We ran r2SCAN+rVV10 on ZnRuF7 (P212121) and found that its maximum magnetic moment on an individual atom is 1.54 Bohr magnetons, its Js is 0.00 T and its E(lowest non-FM order) − E(FM) is -3 meV per magnetic atom. When Cr2MnGe (P4/mmm, no. 123) is calculated with r²SCAN, the maximum magnetic moment on an individual atom is 3.76 Bohr magnetons, the Js is 0.56 T, the unsigned degree of spin polarisation at EF is 8 % and the E(lowest non-FM order) − E(FM) is -298.6 meV per magnetic atom. We ran r²SCAN on V2Ni2In (P4/mbm, no. 127) and found that its maximum magnetic moment on an individual atom is 1.32 Bohr magnetons, its Js is 0.00 T, its unsigned degree of spin polarisation at EF is 0.00 % and its E(lowest non-FM order) − E(FM) is -52 meV per magnetic atom. When Cr2CuAs2 (P3m1, no. 156) is calculated with r2SCAN+rVV10, the maximum magnetic moment on an individual atom is 3.46 Bohr magnetons, the Js is 0.97 T, the unsigned degree of spin polarisation at EF is 100 % and the E(lowest non-FM order) − E(FM) is 36 meV per magnetic atom. When Sc2ZrAl (P4/mmm, no. 123) is calculated with r²SCAN (remark: the magnetic order is undecided), the maximum magnetic moment on an individual atom is 0.37 Bohr magnetons, the Js is 0.00 T, the unsigned degree of spin polarisation at EF is 0.00 % and the E(lowest non-FM order) − E(FM) is -1 meV per magnetic atom. We ran r2SCAN+rVV10 on NbSeF2 (P-1) and found that its maximum magnetic moment on an individual atom is 0.50 Bohr magnetons, its Js is 0.00 T, its unsigned degree of spin polarisation at EF is 0.00 % and its E(lowest non-FM order) − E(FM) is -5 meV per magnetic atom. We ran r2SCAN+rVV10 on NiScAlS4 (Cc, no. 9) and found that its maximum magnetic moment on an individual atom is 1.39 Bohr magnetons, its Js is 0.00 T and its E(lowest non-FM order) − E(FM) is -20 meV per magnetic atom. When Y2ZnNiSe5 (Cmc21) is calculated with r2SCAN+rVV10, the maximum magnetic moment on an individual atom is 1.38 Bohr magnetons, the Js is 0.00 T and the E(lowest non-FM order) − E(FM) is -19 meV per magnetic atom. When VWO4 (Pbcn, no. 60) is calculated with r²SCAN (remark: the magnetic order is undecided), the maximum magnetic moment on an individual atom is 1.67 Bohr magnetons, the Js is 0.00 T, the unsigned degree of spin polarisation at EF is 0.00 % and the E(lowest non-FM order) − E(FM) is -16 meV per magnetic atom. When K3Ta2TcO8F (Cmcm) is calculated with r²SCAN, the maximum magnetic moment on an individual atom is 1.41 Bohr magnetons, the Js is 0.00 T and the E(lowest non-FM order) − E(FM) is -72 meV per magnetic atom. When Pb2ScOsO6 (C2/m, no. 12) is calculated with r²SCAN, the maximum magnetic moment on an individual atom is 1.29 Bohr magnetons, the Js is 0.00 T and the E(lowest non-FM order) − E(FM) is -92 meV per magnetic atom. When RbNaCoMnSe3 (P-1, no. 2) is calculated with r²SCAN (remark: the magnetic order is undecided), the maximum magnetic moment on an individual atom is 4.20 Bohr magnetons, the Js is 0.03 T, the unsigned degree of spin polarisation at EF is 37 % and the E(lowest non-FM order) − E(FM) is -165 meV per magnetic atom. When Li2Zn6MnFeO8(CO3)2 (P1, no. 1) is calculated with r2SCAN+U (remark: the magnetic order is undecided), the maximum magnetic moment on an individual atom is 3.77 Bohr magnetons, the Js is 0.04 T and the E(lowest non-FM order) − E(FM) is -195 meV per magnetic atom. We ran r2SCAN+rVV10 on Fe2AlSb (P21, no. 4) and found that its maximum magnetic moment on an individual atom is 2.32 Bohr magnetons, its Js is 0.00 T, its unsigned degree of spin polarisation at EF is 0.00 % and its E(lowest non-FM order) − E(FM) is -36 meV per magnetic atom. We ran r²SCAN on NiPd3Au6 (C2/m, no. 12) (remark: the magnetic order is undecided) and found that its maximum magnetic moment on an individual atom is 0.97 Bohr magnetons, its Js is 0.00 T, its unsigned degree of spin polarisation at EF is 0.00 % and its E(lowest non-FM order) − E(FM) is -2.4 meV per magnetic atom. When MnRhO2(SeO3) (P-1, no. 2) is calculated with r2SCAN+U+rVV10, the maximum magnetic moment on an individual atom is 3.39 Bohr magnetons, the Js is 0.00 T, the unsigned degree of spin polarisation at EF is 0.00 % and the E(lowest non-FM order) − E(FM) is -30 meV per magnetic atom. We ran r2SCAN+rVV10 on Mg2CrBi (P2/m, no. 10) and found that its maximum magnetic moment on an individual atom is 3.17 Bohr magnetons, its Js is 0.12 T and its unsigned degree of spin polarisation at EF is 59 %. When MnB (I41/amd, no. 141) is calculated with r²SCAN, the maximum magnetic moment on an individual atom is 2.25 Bohr magnetons, the Js is 1.52 T, the unsigned degree of spin polarisation at EF is 6 % and the E(lowest non-FM order) − E(FM) is 11 meV per magnetic atom. In experiments on MnB (Pnma), the saturation moment per atom is 0.9153 μB (polycrystal, 96.2% dense, 5 K, SQUID magnetometry). When Sr2Y2CP2 (P4mm, no. 99) is calculated with r²SCAN (remark: the magnetic order is undecided), the maximum magnetic moment on an individual atom is 0.04 Bohr magnetons, the Js is 0.03 T and the unsigned degree of spin polarisation at EF is 16 %. We ran r2SCAN+U on AlV2O4 (P212121, no. 19) and found that its maximum magnetic moment on an individual atom is 1.96 Bohr magnetons and its Js is 0.00 T. When HfRuTaO7 (P21/c, no. 14) is calculated with r2SCAN+rVV10, the maximum magnetic moment on an individual atom is 1.09 Bohr magnetons, the Js is 0.00 T and the E(lowest non-FM order) − E(FM) is -199 meV per magnetic atom. When Fe4Ni2Pt (Cmmm) is calculated with r²SCAN, the maximum magnetic moment on an individual atom is 3.13 Bohr magnetons, the Js is 1.85 T, the unsigned degree of spin polarisation at EF is 60 % and the E(lowest non-FM order) − E(FM) is 59 meV per magnetic atom. We ran r²SCAN on Ti6Ge (C2/m, no. 12) and found that its maximum magnetic moment on an individual atom is 0.62 Bohr magnetons, its Js is 0.00 T and its unsigned degree of spin polarisation at EF is 0.00 %. We ran r2SCAN+rVV10 on BaFeTe3 (Aea2, no. 41) and found that its maximum magnetic moment on an individual atom is 3.21 Bohr magnetons, its Js is 0.00 T and its E(lowest non-FM order) − E(FM) is -71 meV per magnetic atom. When Zr5FeAu2 (I4/mcm, no. 140) is calculated with r²SCAN, the maximum magnetic moment on an individual atom is 1.88 Bohr magnetons, the Js is 0.00 T, the unsigned degree of spin polarisation at EF is 0.00 % and the E(lowest non-FM order) − E(FM) is -22 meV per magnetic atom. When CdMnSe2 (Pna21) is calculated with r2SCAN+rVV10, the maximum magnetic moment on an individual atom is 4.24 Bohr magnetons, the Js is 0.00 T and the E(lowest non-FM order) − E(FM) is -76 meV per magnetic atom. When Fe2Ga3Al5 (Pbcm) is calculated with r²SCAN, the maximum magnetic moment on an individual atom is 1.29 Bohr magnetons, the Js is 0.00 T, the unsigned degree of spin polarisation at EF is 0.00 % and the E(lowest non-FM order) − E(FM) is -39 meV per magnetic atom. When Cu2Be2O5 (P21, no. 4) is calculated with r²SCAN (remark: the magnetic order is undecided), the maximum magnetic moment on an individual atom is 0.29 Bohr magnetons, the Js is 0.00 T, the unsigned degree of spin polarisation at EF is 0.00 % and the E(lowest non-FM order) − E(FM) is -1 meV per magnetic atom. We ran r2SCAN+rVV10 on ZrWMoO7 (P1) and found that its maximum magnetic moment on an individual atom is 0.46 Bohr magnetons, its Js is 0.01 T and its unsigned degree of spin polarisation at EF is 9 %. We ran r2SCAN+rVV10 on RuSiO6 (P-1, no. 2) (remark: the magnetic order is undecided) and found that its maximum magnetic moment on an individual atom is 1.01 Bohr magnetons, its Js is 0.20 T and its E(lowest non-FM order) − E(FM) is 0.0 meV per magnetic atom. We ran r²SCAN on BaSrLaMnSiHF4 (R3m, no. 160) and found that its maximum magnetic moment on an individual atom is 3.21 Bohr magnetons, its Js is 0.00 T and its E(lowest non-FM order) − E(FM) is -93 meV per magnetic atom. When NbMnAuSnSi (Pm, no. 6) is calculated with r²SCAN, the maximum magnetic moment on an individual atom is 4.21 Bohr magnetons, the Js is 0.00 T, the unsigned degree of spin polarisation at EF is 0.00 % and the E(lowest non-FM order) − E(FM) is -6 meV per magnetic atom.